DFT results

compound; symmetry; case; method; remark; result; expt.
orthorhombic MgGeN2; Pna21; -; Boltzmann equation in r2SCAN; -; "off-diagonal fraction κOD/κL at room temperature (BTE, r2SCAN) 0.00 %; ratio of κL in the most conductive direction to that in the least conductive at room temperature (Boltzmann transport, r²SCAN) 1.08; 300 K lattice thermal conductivity (LTC) in the lowest-κ direction from r2SCAN Boltzmann transport calculations 62.58 W m-1 K-1; mean relative phonon linewidth at room temperature (BTE, r2SCAN) 0.40 %; r2SCAN direction-averaged lattice thermal conductivity κL at room temperature 65.4 W m-1 K-1"; -
SrMg5Sb4; P-3m1; -; Boltzmann equation in r2SCAN+rVV10; -; "off-diagonal fraction κOD/κL at room temperature (BTE, r2SCAN) 11.60 %; κL,max/κL,min (r2SCAN+vdW, 300 K) 1.11; κ_lat along the lowest-conductivity axis (T = 300 K, r2SCAN+rVV10) 1.48 W m-1 K-1; mode-averaged phonon linewidth normalized by frequency at room temperature in r2SCAN with van der Waals corrections 4.0 %; mean κ_lat at room temperature obtained by solving the phonon Boltzmann equation with r2SCAN force constants 1.53 W m-1 K-1"; -
(102)-oriented MgGa2SiN4 surface; I-42m; -; r2SCAN+rVV10; -; surface energy σ 2.40 J m⁻²; -
CuMnVO4; Cmcm; gap: HSE06, wavelength: 589, thickness: 500; an independent-particle absorption spectrum (r2SCAN+U, shifted to HSE06's gap); -; "calculated offset of the absorption edge above Eg 0.10 eV; RI at 589 nm 2.67; birefringence at a wavelength of 589 nm 0.684"; -
CuGeF6; P-1; -; r2SCAN meta-GGA; -; "crystal density 4.44 g/cm³; formation energy ΔEcp relative to the most competing phases -70 meV per atom; E_coh 3.97 eV atom⁻¹"; -
ScAlO3; P63cm; -; HSE06 hybrid DFT; -; mean atomic volume 10.2 Å^3/atom; ScAlO3 (Pnma): volume 9.30 Å³/atom (293 K, diffraction)
Cd2Si2As3P; C2; -; r2SCAN meta-GGA; -; incompressibility 72 GPa; -
monoclinic AlNbO4; C2/m; temperature: 300, grain: 20, mass of: Al, mass: 93.0; Boltzmann equation in the hybrid HSE06, with Al's mass set to 93; -; "wave-like tunneling fraction of κL at room temperature from the HSE06 Boltzmann transport equation with one element's atomic mass altered 2.76 %; HSE06-BTE ratio of four-phonon to total scattering for heat-conducting modes at room temperature, with the mass of one atomic species altered 3.3 %; median mean free path for heat conduction at room temperature from the phonon Boltzmann equation with HSE06 and a modified mass for one element 72.4 nm; a-axis lattice thermal conductivity at room temperature (BTE, HSE06, atomic mass of one element modified) 12.48 W m-1 K-1; κL along b at room temperature (BTE, HSE06, one element's mass modified) 16.73 W m-1 K-1; c-axis κL at room temperature (HSE06, phonon BTE, one element's mass modified) 14.05 W m-1 K-1"; -
MgCu2Ga3; Immm; -; r2SCAN meta-GGA; -; "crystal density 6.43 g/cm³; formation energy ΔEcp relative to the most competing phases 57 meV per atom; E_coh 3.12 eV atom⁻¹; D(EF) 0.28 per eV per atom"; -
ZnAl2Te4; I-4; temperature: 300, mass of: Al, mass: 69.7; Boltzmann equation in r2SCAN+rVV10, with Al's mass set to 69.7; -; "share of κ_lat due to interband phonon tunnelling at room temperature (r2SCAN, Boltzmann equation, mass substitution on one element) 0.66 %; Γ_4ph/Γ_total of heat-carrying phonons at room temperature (r2SCAN, BTE, mass of one element changed) 8.3 %; phonon mean free path at 50% cumulative lattice thermal conductivity at room temperature (BTE, r2SCAN, one element's mass changed) 100.4 nm; BTE-calculated LTC along the a axis at room temperature using r2SCAN with one element assigned a different mass 5.74 W m-1 K-1; r2SCAN lattice thermal conductivity κ_lat in the b direction at room temperature from the Boltzmann transport equation with one element's mass altered 5.74 W m-1 K-1; phonon thermal conductivity in the c direction at room temperature from the BTE with r2SCAN force constants and one element assigned a different mass 6.62 W m-1 K-1"; -
Ca4Ga3Si; Pmm2; -; r2SCAN meta-GGA; -; lowest principal resistivity ρ_min at room temperature (phonon scattering only) 28.95 μΩ-cm; -
(100)-oriented Zn2AlO2N surface; Cmc21; -; r2SCAN meta-GGA; -; ionization energy 5.79 eV; -
Cs2AgInCl6 double perovskite; Fm-3m; -; r2SCAN meta-GGA; -; formation energy from the elements -1.69 eV atom⁻¹; -
ordered In0.125Al0.875N; Cm; -; r2SCAN meta-GGA; -; "hydrostatic piezoelectric coefficient dh 0.6 pC/N; largest shear component of the piezoelectric tensor dij 6.5 pC/N; maximum thickness-shear mode (TSM) coupling k² 6.2 %"; -
SrMg2P2; P-3m1; -; Boltzmann equation in r2SCAN; -; "mean κ_lat at room temperature obtained by solving the phonon Boltzmann equation with r2SCAN force constants 7.45 W m-1 K-1; 300 K lattice thermal conductivity (LTC) in the lowest-κ direction from r2SCAN Boltzmann transport calculations 6.36 W m-1 K-1; ratio of κL in the most conductive direction to that in the least conductive at room temperature (Boltzmann transport, r²SCAN) 1.26; mean relative phonon linewidth at room temperature (BTE, r2SCAN) 1.10 %; off-diagonal fraction κOD/κL at room temperature (BTE, r2SCAN) 1.00 %"; -
Y5GeS4; I4/m; -; DFT (PBEsol); -; electrical resistivity at 300 K 21.7 μΩ-cm; -
Zr5As2Te4; R-3m; -; r2SCAN+rVV10; -; formation energy from the elements -1.17 eV atom⁻¹; -
MgFe4; I4/m; -; Meep, on r2SCAN; -; "dense-line contrast of the mask 96.0 %; mask-induced best-focus difference between two pitches 6.8 nm"; -
MnSnF6; R-3; -; HSE06 hybrid DFT; -; "calculated direct gap Eg^dir 3.96 eV; calculated Eg^SOC 3.96 eV"; -
HfZrN; P3m1; -; r2SCAN meta-GGA; -; net spin moment 0.07 Bohr magnetons per atom; -
Ca2HoMoO6; P21/c; -; HSE06 hybrid DFT; 4f levels left out; calculated VBM–CBM gap 1.43 eV; -
SrPrCo4P4; P4/mmm; -; r2SCAN meta-GGA; -; "crystal density 6.10 g/cm³; formation energy ΔEcp relative to the most competing phases 6 meV per atom; D(EF) 0.50 per eV per atom"; -
BiScSe2; R-3m; -; r2SCAN+rVV10, from the Fermi surface; -; ⟨ħω_p⟩ 4.09 eV; -
TaGeSi; P3212; -; r2SCAN meta-GGA; -; phonon-limited resistivity at room temperature along the most conductive direction (r2SCAN) 36.76 μΩ-cm; -